DFT results

| Compound | Symmetry | Case | Theory | Remark | Computed band gap [eV] | measured |
|---|---|---|---|---|---|---|
| C2F6Br5SeTa | Cmc2_1 | - | MS1 | - | 2.40 | - |
| dhcp Co | - | FM ordering | r2SCAN meta-GGA | - | 0.00 | Co (phase not stated): band gap 0 eV (a metal, no gap) |
| Ba2SnTe3 | C2/c | pressurized to 1.5 GPa | HSE06 hybrid DFT | - | 2.09 | - |
| SnSi5C2 | Pmm2 | - | sX-LDA | - | 0.00 | - |
| Nb2TaSiGe5 | C2 | -1.2% (001) biaxial strain | HSE06 hybrid DFT | - | 0.00 | - |
| ScFeC2 | Amm2 | - | r2SCAN meta-GGA | - | 0.00 | - |
| TaCo6Cu | P4/mmm | +1% [001] uniaxial strain | r2SCAN meta-GGA | - | 0.00 | - |
| Nb3Mo5 | P4/mmm | - | HSE12s | - | 0.00 | - |
| MgMnSe2 | P-4m2 | - | QSGW | - | 3.54 | - |
| ordered Si0.5Ge0.5 | P4_122 | - | r2SCAN meta-GGA | - | 0.61 | Si0.5Ge0.5 (alloy, amorphous): optical gap 1.43 eV (film, hydrogenated a-Si,Ge:H, about 50 at.% Ge, magnetron sputtered, Tauc plot) |
| ordered Cd0.25Zn0.75Se | I-42m | - | DD-RSH-CAM | - | 2.52 | Cd0.25Zn0.75Se (alloy, F-43m): band gap 2.46 eV (film, 15 K, photoluminescence) |
| Sr5N2Se2 | C2/m | pressurized to 4 GPa | GLLB-SC | - | 2.53 | - |
| WGaP | C2 | +4.5% (001) biaxial strain | optB88-vdW | - | 0.00 | - |
| SrPdBi2O6 | R3 | - | DD-PBE0 | - | 1.90 | - |
| C8H26Al2N4 | P-1 | pressurized to 6 GPa | DSH | - | 6.94 | - |
| Ti3Cu4SiGe | P-62c | - | r2SCAN meta-GGA | - | 0.00 | - |
| PdAuAg2Sn6 | P2 | +1.6% [100] uniaxial strain | DFT (PBEsol) | - | 0.00 | - |
| WCo | Pm-3m | - | TPSS | not the ground state | 0.00 | - |
| KPN2 | Fd-3m | - | DD-r2SCANH | - | 4.91 | - |
| ordered PbS0.2Te0.8 | Imm2 | - | B3LYP | - | 1.55 | - |
| corundum-type V2O3 | R-3c | - | HSE06 hybrid DFT | doubtful | 0.71 | V2O3 (monoclinic, C2/c): optical gap 0.66 eV (low-temperature insulating phase) |
| BaAl2In2O7 | P6_3/m | pressurized to 4.5 GPa | rev-vdW-DF2 | - | 3.19 | - |
| Mg4ScAlO7 | P6_3/mmc | - | rSCAN | - | 4.27 | - |
| ordered Sr0.25Ca1.75Ni | P1 | +3% (100) biaxial strain | HSE06 hybrid DFT | - | 0.00 | - |
| cubic Y2O3 | Ia-3 | - | HSE06@PBE | - | 5.70 | band gap 5.6 eV (approximate value) |
| KNaSrCaCl6 | R3 | on the lattice of KNaSrCaBr6 | HSE06 hybrid DFT | - | 6.20 | - |
| HfFe2Ge | Fm-3m | - | M06-SX | - | 2.27 | - |
| Hf3V | Cmcm | - | DFT (PBEsol) | - | 0.00 | - |
| Au3PSe4 | Pmn21 | - | PBE0 | - | 1.84 | - |
| RbScSSe | R3m | fixed KScSSe cell | DD-PBE0 | - | 2.51 | - |
| HgInAsSe | R3m | - | HSE06 hybrid DFT | - | 0.19 | - |
| ordered Cs0.5Rb1.5Cd2OTe2 | P1 | - | GW (G₀W₀@r2SCAN) | - | 2.56 | - |